Calculated properties

r²SCAN+rVV10 run on La2O2Se (P-3m1) finished: volume per atom = 20.6 Å^3/atom; vs experiment: volume 20.44 Å³/atom (diffraction)
r²SCAN run on CdAl2S4 (P2_1) finished: volume per atom = 22.9 Å^3/atom; vs experiment: CdAl2S4 (I-4): volume 22.82 Å³/atom (diffraction)
r²SCAN run on Mg2ZnCl6 (I-42d) finished: volume per atom = 27.8 Å^3/atom
GGA-PBE run on millerite (NiS) finished: volume per atom = 13.9 Å^3/atom; vs experiment: volume 13.96 Å³/atom (diffraction)
r²SCAN run on Ta4NbC4H (I4/m) finished: volume per atom = 11.0 Å^3/atom
r²SCAN run on YBi(PO4)2 (I-4m2) finished: volume per atom = 12.5 Å^3/atom
r²SCAN run on sodalite-type Sr4Al6O12Te finished: volume per atom = 18.0 Å^3/atom
r²SCAN run on ScNi2SiC (Cmcm) finished: volume per atom = 12.2 Å^3/atom
r²SCAN run on K3SbO4 (P2/c) finished: volume per atom = 16.2 Å^3/atom
r²SCAN run on AlTaO4 (I4_1md) finished: volume per atom = 10.3 Å^3/atom; vs experiment: AlTaO4 (C2/m): volume 11.73 Å³/atom (diffraction)
GGA-PBE run on BaCuSi (P6_3/mmc) finished: volume per atom = 25.3 Å^3/atom
r²SCAN run on RbKSiF6 (F-43m) finished: volume per atom = 15.5 Å^3/atom
r²SCAN run on alpha-NbPt3 finished: volume per atom = 15.6 Å^3/atom; vs experiment: NbPt3 (P21/m): volume 15.35 Å³/atom (diffraction)
r²SCAN+rVV10 run on KLiO (Cmce) finished: volume per atom = 15.6 Å^3/atom
rev-vdW-DF2 run on TlAl4P3S2 (P-4m2) finished: volume per atom = 21.8 Å^3/atom
r²SCAN run on BiPO4 (P21/m) finished: volume per atom = 13.6 Å^3/atom; vs experiment: volume 13.44 Å³/atom (diffraction)
r²SCAN+rVV10 run on PbTh3Si4O16 (Cm) finished: volume per atom = 13.0 Å^3/atom
r²SCAN run on Al2H3F3 (R32) finished: volume per atom = 9.7 Å^3/atom
r²SCAN run on LiMgAuSn (F-43m) finished: volume per atom = 18.7 Å^3/atom; vs experiment: volume 16.89 Å³/atom (diffraction)
r²SCAN run on CrFeP2 (P6_3/mmc) finished: volume per atom = 12.3 Å^3/atom
GGA-PBE run on AcTc4Si2 (Cmmm) finished: volume per atom = 17.9 Å^3/atom
r²SCAN run on ErMn2Ge2 (I4/mmm) finished: volume per atom = 17.8 Å^3/atom
r²SCAN run on LiLa2RuAs (R3m) finished: volume per atom = 24.0 Å^3/atom
r²SCAN+rVV10 run on ordered In0.5Al0.5I2 (I-4) finished: volume per atom = 41.0 Å^3/atom
r²SCAN+rVV10 run on chalcopyrite-type CuPN2 finished: volume per atom = 9.5 Å^3/atom
r²SCAN run on Eu2O2I (I4/mmm) finished: volume per atom = 22.8 Å^3/atom
r²SCAN run on LaDy3V4O16 (P-4m2) finished: volume per atom = 13.7 Å^3/atom
r²SCAN+rVV10 run on ThAs2 (Pnma) finished: volume per atom = 24.0 Å^3/atom; vs experiment: ThAs2 (P4/nmm): volume 23.86 Å³/atom (diffraction)
r²SCAN+rVV10 run on Zn4In3Al5Se16 (P-4) finished: volume per atom = 25.0 Å^3/atom
r²SCAN run on ScCu4In (F-43m) finished: volume per atom = 14.4 Å^3/atom
r²SCAN run on TaCoNi2 (Ama2) finished: volume per atom = 11.9 Å^3/atom
r²SCAN+rVV10 run on In2ThBr6 (C2/c) finished: volume per atom = 31.6 Å^3/atom